ordered Hf₀.₇₅Zr₀.₂₅O₂ (P4̄m2, No. 115), Ta substituting for Hf (TaHf) (site 2 of 2), 1 in every 12 substituted by PBEsol (remark: doubtful) → largest spin moment on one atom 0.320 μB
Li16BC15 (Fmm2) by PBE → largest spin moment on one atom 0.589 μB
ordered Al₀.₅Ga₀.₅As (Cm, No. 8), neutral antisite Ga on the As sublattice (GaAs) (site 2 of 4), calculated in a cell of 32 atoms by LDA → largest spin moment on one atom 0.009 μB
sillimanite (Al₂SiO₅), neutral Al-site vacancy (VAl) (4-fold site), calculated in a cell of 32 atoms by r2SCAN (remark: doubtful) → largest spin moment on one atom 0.730 μB
zincblende aluminium phosphide, neutral antisite Al on the P sublattice (AlP), calculated in a cell of 32 atoms by PBEsol → largest spin moment on one atom 0.256 μB
CuAlCr₄S₈ (I4̄m2, No. 119) by PBE → largest spin moment on one atom 2.669 μB [experiment: CuAlCr4S8 (orthorhombic distorted breathing pyrochlore, Imm2): ordered moment 2.2 μB (for Cr, 2 K, powder neutron diffraction)]
CdCl2-type NiI2 (R-3m), sheet, 1 layer by LDA (VWN) (remark: not the ground state) → largest spin moment on one atom 1.188 μB
H4FeMnO4 (P2/m), sheet, 1 layer by r²SCAN+rVV10 (remark: not the ground state) → largest spin moment on one atom 4.267 μB
V2CoNiSi2 (P-4m2) by RPBE → largest spin moment on one atom 0.335 μB
ordered FeSe₀.₂₅Te₀.₇₅ (Amm2, No. 38), atomically thin sheet, layer number N = 1 by PBE+D3(BJ) → largest spin moment on one atom 1.933 μB
MgZnSi2O6 (R3), Ga substituting for Zn, 1 in 4 by PBEsol (remark: doubtful) → largest spin moment on one atom 0.393 μB
Pb₂CuTeO₆ (I4/m, No. 87) by r2SCAN → largest spin moment on one atom 0.684 μB